DFT results

## cubic HoZrAl4 in F-43m, cubic
DFT-r2SCAN results
volume: 18.6 Å³/atom

## orthorhombic Mg3NF3 in Pmmm, orthorhombic
DFT-HSE06 results
volume: 11.0 Å³/atom
lab value: Mg3NF3 (Pm-3m): volume 10.71 Å³/atom (diffraction)

## Ga4V2O9 in C2/m
DFT-HSE06 results
volume: 10.7 Å³/atom

## monoclinic Ba16Sn7GeO32 in C2/m, monoclinic
r2SCANh results
volume: 16.1 Å³/atom

## cubic V2CrRe in Fm-3m, cubic
DFT-r2SCAN results
volume: 13.3 Å³/atom

## rhombohedral Nb3N2 in R-3c, rhombohedral
DFT-HSE06 results
volume: 12.2 Å³/atom

## orthorhombic Y2InSe in Cmcm, orthorhombic
r2SCAN+rVV10 results
volume: 25.8 Å³/atom

## CeCoGa in C2/m
DFT-PBEsol results
volume: 17.6 Å³/atom

## rhombohedral Cs4VCl6 in R-3c, rhombohedral
r2SCAN+rVV10 results
volume: 34.0 Å³/atom

## trigonal Ra5Nb4O15 in P-3m1, trigonal
DFT-r2SCAN results
volume: 15.1 Å³/atom

## tetragonal Ag2MgGeTe4 in I-42m, tetragonal
r2SCAN+rVV10 results
volume: 31.5 Å³/atom

## orthorhombic Y15AuSi16 in Cmm2, orthorhombic
DFT-r2SCAN results
volume: 21.6 Å³/atom

## 3R-LaCuO2
r2SCAN+rVV10 results
volume: 17.9 Å³/atom
lab value: volume 18.10 Å³/atom (diffraction)

## orthorhombic MgAuZn2 in Cmcm, orthorhombic
DFT-r2SCAN results
volume: 17.4 Å³/atom

## Ruddlesden-Popper Ba2SnO4 in I4/mmm
r2SCAN+rVV10 results
volume: 16.2 Å³/atom
lab value: volume 16.17 Å³/atom (diffraction)

## rhombohedral Sc2O3 (scandia) in R-3, rhombohedral, no spin
r2SCAN+rVV10 results
volume: 11.9 Å³/atom
lab value: Sc2O3 (Ia-3): volume 11.80 Å³/atom (diffraction)